formula	symmetry	case	functional	remark	highest zone-center phonon [cm-1]	observed
WMo2Cr	F-43m	(001) biaxial strain, ε = -0.75%	DFT (r2SCAN)	without LO-TO splitting	272	-
zinc-blende SiGe	-	uniaxially strained by +0.75% along [110]	hybrid DFT (HSE06)	without LO-TO splitting	422	Si0.5Ge0.5 (diamond-type random alloy, Fd-3m): highest zone-centre phonon 490 cm⁻¹ (film, 300 K, Raman scattering)
MgRh5	R32	(0001) biaxial strain, ε = +1.2%	PET-OMat-S (machine-learned potential)	without LO-TO splitting	304	-
Ru7Al	Fm-3m	-	GFN1-xTB (tight binding)	without LO-TO splitting	339	-